DFT results

SbSeI (P63mc, no. 186) was studied in rev-vdW-DF2, where its volume equals 33.1 A^3/atom. Experimentally, SbSeI (Pnma) has a volume of 31.15 Å³/atom (diffraction).

Within r²SCAN, Bi2CsF7 (Cmmm, no. 65) (+1.5% strain applied along the [001] axis) is found to have a volume of 19.8 A^3/atom.

Al4CuRh5 (P4/mmm, no. 123) was studied in r²SCAN, where its volume equals 13.1 A^3/atom.

Mo2W3C5 (Amm2) was studied in MACE-MPA-0 (machine-learned potential), where its volume equals 10.3 A^3/atom.

MoW2TaSi8 (Cmmm, no. 65) was studied in r²SCAN, where its volume equals 13.7 A^3/atom.

Within PBEsol0+SOC, Si5GeSn4 (I-4m2, no. 119) (under 2 GPa) is found to have a volume of 24.6 A^3/atom.

MoYN3 (Ama2, no. 40) was studied in PBEsol, where its volume equals 14.3 A^3/atom.

Within r²SCAN, AuCs5I4 (I4/mmm, no. 139) is found to have a volume of 57.2 A^3/atom.